Calculated properties

Calculations on ScCoZn (space group Imma) with HSE06 yield a calculated band gap of 0.0 eV.

In experiments on unstrained Sr3V2O8 (R-3m), the band gap is 3.45 eV (powder, 295 K, UV-visible diffuse reflectance). Calculations on strontium orthovanadate (space group R-3m) (ε<sub>biax</sub> = -1.2% in the (0001) plane) with DD-RSH-CAM yield a calculated band gap of 7.2 eV.

Calculations on InHfZn (space group I4mm) with r2SCAN yield a calculated band gap of 0.0 eV.

Calculations on CoNi<sub>3</sub>Pd<sub>2</sub> (space group P3m1) with HSE06 yield a calculated band gap of 0.0 eV.

Calculations on HgZn<sub>7</sub>S<sub>4</sub>Se<sub>4</sub> (space group P3m1) with r2SCAN yield a calculated band gap of 0.8 eV.

Calculations on MgBeZn<sub>2</sub>Te<sub>4</sub> (space group R3m) (ε<sub>biax</sub> = -2.4% in the (10-10) plane) with HISS yield a calculated band gap of 2.8 eV.

Calculations on LaRuCo<sub>2</sub> (space group C2/m) with HSE06 yield a calculated band gap of 0.0 eV.

As measured, Zn2SiO4 (willemite, R-3) at ambient pressure has a band gap of 5.4 eV. Calculations on zinc silicate (space group I-42d) (at a pressure of 3 GPa) with DD-r2SCANH yield a calculated band gap of 6.5 eV.

Calculations on caesium hexafluorotitanate (space group P-3m1) with mBEEF yield a calculated band gap of 5.6 eV.

Calculations on Ga<sub>3</sub>NPSb (space group P3m1) (shear strain of +2.25% between the [0001] and [11-20] directions) with r2SCAN+D3(BJ) yield a calculated band gap of 0.0 eV.

Calculations on Sr3NiO4 (space group R-3c) with SOGGA yield a calculated band gap of 0.6 eV.

With AM05, we obtain for WPd<sub>2</sub>Ag (space group P4/mmm) a calculated band gap of 0.0 eV.

Calculations on InAl<sub>3</sub>PAs<sub>3</sub> (space group Pmm2) (uniaxial strain ∥ [010]: -3%) with HSE06 yield a calculated band gap of 1.7 eV.

With HSE06, we obtain for In<sub>2</sub>GeCl<sub>2</sub>Br<sub>2</sub> (space group Immm) a calculated band gap of 2.5 eV.

Calculations on Rb2ZrCl2I4 (space group C2/m) (+1% biaxial strain in the (001) plane) with DD-r2SCANH+SOC yield a calculated band gap of 4.1 eV.

With HSE06, we obtain for Lu<sub>3</sub>S<sub>2</sub> (space group R-3m) a calculated band gap of 0.0 eV.

Calculations on CaNiCN (space group P4/nmm) with SCAN yield a calculated band gap of 0.0 eV.

Calculations on Li<sub>2</sub>GeMoN<sub>4</sub> (space group I-4) (ε<sub>biax</sub> = +1% in the (001) plane) with r2SCAN yield a calculated band gap of 2.0 eV.

Calculations on Sc3InAl2N6 (space group P3m1) with GW (G0W0@HSE06) yield a calculated band gap of 1.8 eV.

Calculations on CdAlSbSe (space group R3m) (ε<sub>biax</sub> = -1% in the (0001) plane) with CAM-B3LYP yield a calculated band gap of 3.7 eV.

Calculations on CaAg2S2 (space group P-3m1) (on the lattice of SrAg2S2) with HSE06 yield a calculated band gap of 1.8 eV.

With evGW0@PBEsol, we obtain for γ-germanium(IV) nitride (uniaxial strain ∥ [001]: +1%) a calculated band gap of 3.2 eV.

With HSE06, we obtain for CuCdAlSe<sub>3</sub> (space group Cm) a calculated band gap of 1.4 eV.

With PBEsol, we obtain for LaGa2Si2 (space group P-3m1) a calculated band gap of 0.0 eV.

With evGW@r2SCAN, we obtain for Cs2PdH2 (space group I4/mmm) a calculated band gap of 2.8 eV.

Calculations on MgTiSiO<sub>5</sub> (space group Cc) with B3LYP yield a calculated band gap of 4.9 eV.

Calculations on ScYO4 (space group Cm) with revTPSS yield a calculated band gap of 3.7 eV.

With HSE06, we obtain for Rb<sub>2</sub>PdS<sub>2</sub> (space group Immm) (uniaxial strain ∥ [100]: -0.5%) a calculated band gap of 2.3 eV.

With HSE06, we obtain for Pd3WS3Se2 (space group Cm) a calculated band gap of 0.0 eV.

Calculations on ordered HfS<sub>1.25</sub>Te<sub>0.75</sub> (space group Pm) (uniaxially strained by +1.6% along [100], zero transverse strain) with SCAN yield a calculated band gap of 0.0 eV.

In experiments on unstrained ZnO (P63mc), the band gap is 3.37 eV (powder, 10 K, photoluminescence). Calculations on rock-salt zinc(II) oxide (space group Fm-3m) (uniaxial strain ∥ [001]: -1%) with PBEsol yield a calculated band gap of 0.8 eV.

Calculations on TlNbOBr4 (space group C2) with r2SCAN yield a calculated band gap of 1.3 eV.